Computed values

Task: estimate the HSE06@PBE result for the (11-20) face of MgGeN2 (P3m1) (film thickness 6.5 Å).
Answer: calculated band gap 2.15 eV
In the lab, MgGeN2 (Pna21) shows a band gap of 4.28 eV (film, optical transmittance).

Task: estimate the HSE06+D3(BJ)-ATM result for the (100) face of Ruddlesden–Popper LiLaTiO4 (film thickness 3.8 Å).
Answer: calculated band gap 4.96 eV

Q: What does HSEsol give for Sc4As3P (Pm-3m)?
A: The calculated band gap is 0.00 eV.

Task: estimate the HSE06@PBE result for the (11-20) face of LaAgF4 (R-3m) (film thickness 6.2 Å).
Answer: calculated band gap 4.71 eV

Q: What does HSE06@PBE give for the (010) face of Ga4P2AsSb (Cm) (film thickness 6.0 Å)?
A: The calculated band gap is 0.72 eV.

Task: estimate the HSE06@PBE result for a two-dimensional structure of HfSSe (C2/m) (3-layer slab).
Answer: calculated band gap 1.43 eV

Q: What does HSE06 hybrid DFT give for CdZnO2 (C222)?
A: The calculated band gap is 1.42 eV.

Q: What does PBE0@PBE give for AlBN2 (P3m1)?
A: The calculated band gap is 5.90 eV.

Q: What does PW91 give for Cs2Sn2Cl3Br3 (Amm2)?
A: The calculated band gap is 0.87 eV.
Measurements on CsSnCl1.5Br1.5 (alloy, Pm-3m) find a band gap of 2.26 eV (diffuse reflectance).

Task: estimate the LDA (VWN) result for a two-dimensional structure of rhombohedral GeSe (number of layers: 1).
Answer: calculated band gap 2.19 eV
When GeSe (Pnma) is measured, the band gap is 1.26 eV (nanostructure, 4 layers, diffuse reflectance).

Q: What does DFT (PBEsol) give for GeTiO4 (Cmmm)?
A: The calculated band gap is 1.25 eV.

Task: estimate the DFT (PBEsol) result for alpha-quartz SiO2 (P3221).
Answer: calculated band gap 5.74 eV
Experimentally, it has a band gap of 9.0 eV (quartz, approximate).

Task: estimate the DFT (PBE) result for the (001) face of rutile GeO2 (P4_2/mnm) (film thickness 5.8 Å).
Answer: calculated band gap 2.24 eV
When bulk GeO2 (rutile, P42/mnm) is measured, the band gap is 4.68 eV.

Q: What does PBEsol0 give for Ba3SrSc2Nb2O12 (P4mm)?
A: The calculated band gap is 2.64 eV.

Task: estimate the DFT-LDA result for the (11-20) surface of Sn3Ge (P3m1) (9.1 Å film, hydrogen-capped).
Answer: calculated band gap 0.56 eV

Q: What does HSE06 hybrid DFT give for the (11-20) face of BAlP2 (R3m) (film thickness 7.0 Å)?
A: The calculated band gap is 1.51 eV.